Calculated properties

Compound  Symmetry  Theory  Bulk modulus [GPa]  expt.
Pb2HgTe3  Imm2  PET-OMat-S (machine-learned potential)  18  -
Sc₂V₂IrCu  P4/mmm, #123  SevenNet-l3i5 (machine-learned potential)  113  -
cubic perovskite PbHfO₃  -  PBEsol  186  PbHfO3 (orthorhombic perovskite, Pbam): bulk modulus 142 GPa
CrVSe₄  Imma, #74  MACE-MPA-0 (machine-learned potential)  36  -
ordered Nb₀.₅Ta₀.₅C  P4/mmm, #123  PBE  314  -
AgLiTa₂O₆  R3, #146  SevenNet-l3i5 (machine-learned potential)  106  -
ordered In₀.₇₅Al₀.₂₅N  P3m1, #156  GFN1-xTB (tight binding)  80  -
Y₂Sc₃N₅  C2/m, #12  PET-OMAD-S (machine-learned potential)  177  -
pyrite-type SnO₂  -  PBEsol  212  bulk modulus 246 GPa (powder, multi-anvil X-ray diffraction)
BaIrO₃  Pm-3m, #221  PBE  161  -
MgZn₅Te₆  Cm, #8  MACE-MPA-0 (machine-learned potential)  44  -
InGaAlAs₃  P6₃mc, #186  PBEsol  64  -